{"compound": "B3 CaO", "method": "r²SCAN", "atomic volume [Å3/atom]": 18, "lab value": "CaO (Fm-3m): volume = 13.92 Å³/atom (298 K, diffraction)"}
{"compound": "TaHf2AlB8", "space_group": "P6/mmm, #191", "system": "in the unit cell of TaNb2AlB8", "method": "PBEsol", "basal-plane resistivity due to electron-phonon scattering at room temperature [μΩ cm]": 9.897, "phonon-limited resistivity along the c axis at room temperature [μΩ cm]": 15.24, "electron-phonon coupling parameter": 0.297, "electronic MFP λ_e (T = 300 K) [nm]": 15.60}
{"compound": "Sc2PbTiO6", "space_group": "R3, #146", "system": "(0001) in-plane biaxial strain of +1.2%", "method": "r²SCAN", "energy relative to the unstrained structure [meV per atom]": 3.614, "mean in-plane normal stress in the tension-positive convention [GPa]": 3.844}
{"compound": "CuAg3In2", "space_group": "P1", "method": "PET-OMat-S (machine-learned potential)", "speed of sound (shear waves, polycrystal) [km/s]": 1.361, "elastic Debye temperature θ_D [K]": 173.2}
{"compound": "full-Heusler VRu2Si", "method": "WC", "remark": "not the ground state", "net magnetic moment μ [Bohr magnetons per atom]": 0.2}
{"compound": "KGaGe", "space_group": "P6_3/mmc, #194", "method": "PBEsol", "remark": "without LO-TO splitting", "highest-frequency Γ mode without LO–TO splitting [cm⁻¹]": 272}
{"compound": "ZrTiS6", "space_group": "Pm", "method": "r²SCAN+D3(BJ)", "lowest zone-center optical phonon frequency (negative if imaginary) [cm⁻¹]": 67.39}
{"compound": "Ca2CdSe3", "space_group": "Immm, #71", "method": "r²SCAN+D3(BJ)-ATM", "calculated VBM–CBM gap [eV]": 0.7}
{"compound": "MgZrN2", "space_group": "R-3m, #166", "method": "optB88-vdW", "atomic volume [Å3/atom]": 12}
{"compound": "CsNaHgTe2", "space_group": "I-4m2, #119", "method": "HSE06", "lowest zone-center optical phonon frequency (negative if imaginary) [cm⁻¹]": 37.69}
{"compound": "Ca3GeO5", "space_group": "P-43m, #215", "method": "LDA", "low-frequency dielectric constant": 11}
{"compound": "LuFe2Si2", "space_group": "I4/mmm, #139", "method": "HISS", "calculated VBM–CBM gap [eV]": 0.0}